Simulation summary

ordered Cr2Ga0.5Al0.5C (No. 187) by PET-MAD-S 1.6 (machine-learned potential) -> average volume per atom 10.9 Å^3/atom
ordered Mg0.5Cd0.5Se0.25Te0.75 (No. 42) by PET-OMAD-S+D3(BJ) (machine-learned potential) -> bulk modulus K 43 GPa
ordered Nb0.5Ta0.5W (No. 10) by r2SCAN meta-GGA -> average volume per atom 16.8 Å^3/atom
In9Co2K (No. 191), pressurized to 0.5 GPa by DFT (PBE) -> average volume per atom 24.1 Å^3/atom; vs measured: In9Co2K (P6/mmm) at ambient pressure: volume 23.63 Å³/atom (293 K, diffraction)
NiGeC (No. 216), at the lattice parameters of NiSiC by DFT (PBE) -> lowest zone-center optical phonon frequency (negative if imaginary) 192.3 1/cm
Zn5CdO6 (No. 8), (100) biaxial strain, ε = +2.4% by DFT (PBE) -> m_e* 0.09 m_e
Mo6RuNi (Pm-3) by DFT (PBEsol) -> density of states within about 0.2 eV of the Fermi energy 1.278 states/eV per atom
MnFe2Co2Ni7 (Amm2), -3.6% biaxial strain in the (001) plane by DFT (PBEsol) -> average volume per atom 10.1 Å^3/atom
ZnBi2Te4, sheet, +1.2% biaxial strain in its plane by DFT (PBE) -> IP 5.18 eV
caesium peroxide (CsO) (No. 71) by GLLB-SC -> theoretical minimum direct band gap 4.785 eV
GaInNAs (No. 25) by PET-OMat-S (machine-learned potential) -> formation energy from the elements -0.01 eV/atom
PtPd2 (I4/mmm) by EAM (force field) (remark: without LO-TO splitting) -> maximum zone-center phonon frequency (no LO-TO splitting) 191 1/cm
lanthanum orthotantalate (LaTaO4) (No. 119) by MS2 (remark: doubtful: it includes the strain energy of another functional's geometry) -> formation energy from the elements -3.11 eV/atom
CdAg7 (No. 65), (010) biaxial strain, ε = +1% by DFT (PBEsol) -> distance from Ag to its farthest first-shell neighbor 2.940 Å, strain perpendicular to the (010) plane -1.323 %
NaAgSe (P4/nmm) by DFT (PBEsol) -> formation energy from the elements -0.60 eV/atom
cubic zirconium oxide sulfide by DFT (PBEsol) (remark: doubtful; without LO-TO splitting) -> maximum zone-center phonon frequency (no LO-TO splitting) 584 1/cm